First-principles data

Compound & Space group & Case & experimental value & Method & Volume [Å³ per atom] \\
\hline
ScTaFe3Pt3 & P-4m2 & +1% biaxial strain in the (001) plane & - & PBE & 14.8 \\
SnCSiO6 & P2 & - & - & MACE-MPA-0 (machine-learned potential) & 13.5 \\
zinc-blende GaBi & F-43m & - & - & PBE & 33.5 \\
Rb$_{6}$BiAs & No. 123 & at 6 GPa & - & PET-OMat-S (machine-learned potential) & 32.6 \\
WMoS$_{3}$Se & No. 156 & -1% biaxial strain in the (0001) plane & - & SevenNet-l3i5+D3(BJ) (machine-learned potential) & 17.7 \\
GeSi$_{2}$N$_{4}$ & No. 122 & - & - & GFN1-xTB (tight binding) & 10.9 \\
SnO$_{2}$ & No. 227 & - & SnO2 (P42/mnm): volume 11.91 Å³/atom (diffraction) & PET-OMat-S (machine-learned potential) & 29.4 \\
HfTi$_{3}$Si$_{4}$ & No. 47 & at 7.5 GPa & - & SCAN & 14.4 \\
Gd$_{2}$Co$_{2}$AlAs & No. 99 & - & - & PET-OMat-S (machine-learned potential) & 19.2 \\
In$_{4}$Ga$_{3}$P$_{2}$As$_{5}$ & No. 160 & +1.2% biaxial strain in the (0001) plane & - & MACE-MPA-0 (machine-learned potential) & 26.9 \\
CdHgSSe & No. 156 & - & - & WC & 26.9 \\
S & No. 221 & - & S (Fddd): volume 25.78 Å³/atom (diffraction) & r²SCAN & 16.9 \\